Calculated properties

HSE06@PBE run on WMoSSe3 (Pmn21, No. 31), free-standing 2D crystal, 2-layer (remark: doubtful) finished: electron affinity = 3.31 eV
WC run on KO3Br (R3m), (11-20) surface, 8.9 Å film finished: electron affinity = 2.44 eV
DFT (PBE) run on SiO2, (001) film, about 7 Å thick finished: electron affinity = 4.51 eV
DFT (LDA) run on rocksalt PbTe, (001)-oriented surface, slab thickness = 19.7 Å finished: electron affinity = 4.01 eV [measured: PbTe (Fm-3m): electron affinity = 4.6 eV (photoemission)]
r²SCAN+rVV10 run on Ge2SeTe (P21/m, No. 11), free-standing 2D crystal, 2-layer (remark: doubtful: the cells may differ in a second way, such as a distortion that only some of them made, so their differences needn't come from the stated change) finished: electron affinity = 3.90 eV
HSE06@PBE run on wurtzite AlAs, (11-20)-oriented surface, slab thickness = 8.0 Å finished: electron affinity = 3.56 eV [measured: AlAs (F-43m): electron affinity = 3.5 eV (approximate value)]
LAK run on 4H-SiC (P63mc), (10-10) surface, 10.7 Å film, hydrogen-capped finished: electron affinity = 1.87 eV
DFT (PBEsol) run on LiZnP, (110) film, about 8 Å thick, with Cu for the outermost Li finished: electron affinity = 3.95 eV
DFT (PBEsol) run on hexagonal diamond Si (P63/mmc), (11-20) surface, 9.6 Å film, hydrogen-capped finished: electron affinity = 3.51 eV
DFT (LDA) run on ε-InSe, free-standing 2D crystal, 1L finished: electron affinity = 4.68 eV [measured: InSe (layered, R3m): electron affinity = 4.45 eV (few layers)]
DFT (LDA) run on Li3Ga2AlO6 (C2/m, No. 12), (100)-oriented surface, slab thickness = 8.6 Å finished: electron affinity = 3.38 eV
DFT (LDA) run on tungstenite (WS2) (P63/mmc, No. 194), free-standing 2D crystal, 3-layer finished: electron affinity = 4.29 eV [measured: WS2 (R3m): electron affinity = 3.62 eV (film, 1 layer, inverse photoemission with UPS)]